At the HSE06 level, Li₃As (space group P6₃/mmc) shows a theoretical smallest direct gap of 2.51 eV and a theoretical Eg^SOC of 1.08 eV.
According to HSE06, ordered Hg₀.₂₅Cd₀.₇₅Te (space group I-42m) has a theoretical smallest direct gap of 1.14 eV and a theoretical Eg^SOC of 0.84 eV. In experiments on Hg0.25Cd0.75Te (alloy, F-43m), the optical gap is 1.03 eV (film, electrodeposited, annealed at 300 C, optical absorption) and the optical gap is 1.15 eV (film, electrodeposited as x = 0.72, annealed at 300 C with Hg loss, optical absorption).
At the HSE06+D3 level, CsErCdTe₃ (space group Cmcm) (remark: 4f levels left out) shows a theoretical smallest direct gap of 2.18 eV and a theoretical Eg^SOC of 1.81 eV.
According to HSE06, Sb8Se9S3 (space group P-1) has a theoretical smallest direct gap of 1.57 eV.
According to HSE06, Bi₂O₂Te (space group I4/mmm) has a theoretical smallest direct gap of 1.71 eV.
At the HSE06 level, marcasite-type RuTe2 (space group Pnnm) shows a theoretical smallest direct gap of 1.71 eV and a theoretical Eg^SOC of 0.97 eV. Experiment gives RuTe2 (Pa-3) a band gap of 0.39 eV (single crystal, optical absorption).
According to r2SCANh, HgCdSeS (space group R3m) has a theoretical smallest direct gap of 0.67 eV, a volumetric mass density of 6.47 g/cm3 and a formation energy with respect to competing phases of 24 meV/atom.
According to HSE06, ordered Mg₀.₇₅Cd₀.₂₅Se (space group P-43m) has a theoretical smallest direct gap of 3.03 eV.